Computed values

We ran DFT-r2SCAN on WGeSi (100) (space group I4mm) (thickness t = 6.5 Å) and found that its specific surface energy is 2.49 J m⁻².

We ran DFT-PBEsol on the point defect V_Ge (q = 0) (site 3 of 3) in Ge3Si7 (space group P1) (cell size N_atoms = 30) and found that its average outward movement of the atoms coordinating the defect site is -0.395 Å and its largest host-atom relaxation distance is 0.502 Å.

We ran DFT-PBEsol on HfSn2Ge3Si2O16 (space group Pmm2) and found that its effective mass of electrons is 0.28 m_e.

When the point defect V_Ga (q = 0) in fluorite-type Ga2Pt (space group Fm-3m) (in the platinum-rich limit, using a cell of 24 atoms) is calculated with revPBE (remark: doubtful: it includes the strain energy of another functional's geometry), the formation energy E_f is 0.26 eV.

When NiCoSi4 (101) (space group P4/mmm) (thickness t = 6.2 Å) is calculated with DFT-PBE (remark: doubtful), the density of electronic states g(E) within roughly 0.2 eV on either side of the Fermi level is 0.233 states/eV per atom.

We ran PBE+D3(BJ) on a sheet of InGaSSe (space group R3m) (2 layers) and found that its cleaving energy is 0.31 J m⁻².

We ran DFT-PBEsol on a sheet of In5GaSe6 (remark: doubtful) and found that its ionization potential (IP) is 5.98 eV.

When the point defect V_Al (q = 0) in wurtzite AlP (cell size N_atoms = 36) is calculated with AM05 (remark: doubtful: the moment doesn't fit the electron count, so bands are partly filled on this k-mesh), the net spin magnetic moment per cell is 1.496 μ_B and the maximum spin magnetic moment on a single atom is 0.449 μ_B.

When InAg2N2I (100) (space group I-4m2) (thickness t = 8.5 Å) is calculated with DFT-PBEsol, the work function Φ is 5.07 eV.

We ran DFT-PBEsol on ReBaO3 (space group P6_3/mmc) and found that its E_form is -1.98 eV/atom.

When InBP2 (11-20) (space group R3m) (thickness t = 3.7 Å) is calculated with revPBE+D3(BJ) (remark: doubtful: it includes the strain energy of another functional's geometry), the specific surface energy is 0.47 J m⁻².

When an isolated sheet of SnS2 is calculated with DFT-HSE06, the electron affinity is 4.88 eV.

When the (0001) surface of beta-Ge3N4 (space group P63/m) (4.6 Å film) is calculated with WC (remark: doubtful: it includes the strain energy of another functional's geometry), the specific surface energy is 2.15 J m⁻².

When VTiO4 (010) (space group Cmmm) (thickness t = 6.5 Å) is calculated with DFT-PBEsol, the density of electronic states g(E) within roughly 0.2 eV on either side of the Fermi level is 0.245 states/eV per atom, the DOS spin polarization near E_F is 97.42 % and the maximum spin magnetic moment on a single atom is 0.969 μ_B.

When the point defect V_S (q = 0) (site 2 of 2) in NaS (space group P31m) (cell size N_atoms = 36) is calculated with DFT-PBE, the average outward movement of the atoms coordinating the defect site is -0.168 Å and the largest host-atom relaxation distance is 0.355 Å.

We ran PBE+D3 on the (11-20) surface of Pb2CGe (space group R3m) (6.1 Å film) (remark: doubtful: it includes the strain energy of another functional's geometry) and found that its specific surface energy is -0.05 J m⁻².

We ran PBE+D3(BJ) on cubic Ag2O (111) (thickness t = 10.9 Å) and found that its electron affinity is 4.64 eV.

We ran rev-vdW-DF2 on the point defect Te_Bi (q = 0) in GeBi2Sb2Te7 (space group P-3m1) (cell size N_atoms = 36) (remark: doubtful) and found that its net spin magnetic moment per cell is 0.110 μ_B and its maximum spin magnetic moment on a single atom is 0.015 μ_B.

In the lab, TiTe2 (P-3m1) shows a formation enthalpy of -50.9 kcal/mol, or -0.736 eV/atom. When CdI2-type TiTe2 is calculated with rev-vdW-DF2, the E_form is -0.72 eV/atom.

We ran RPBE on the (010) surface of CoFe (space group Cmmm) (8.0 Å film) (remark: doubtful: it includes the strain energy of another functional's geometry) and found that its specific surface energy is 2.23 J m⁻².

When CoRuSi2 (001) (space group P2_1) (thickness t = 4.6 Å) is calculated with DFT-PBEsol, the specific surface energy is 2.19 J m⁻².

When Sn4GeC3 (space group P-43m) is calculated with PET-OMAD-S (machine-learned potential), the E_form is 0.76 eV/atom.

We ran DFT-r2SCAN on the point defect Sb_Ge in Si4C3Ge (space group Amm2) (substituted fraction x = 1/4) and found that its ΔE_sub is 2.02 eV.

Experiment gives TaInO4 (P2/c) a volume of 11.98 Å³/atom (diffraction). When TaInO4 (space group Cmcm) is calculated with DFT-PBEsol, the volume per atom is 14.8 Å³ per atom.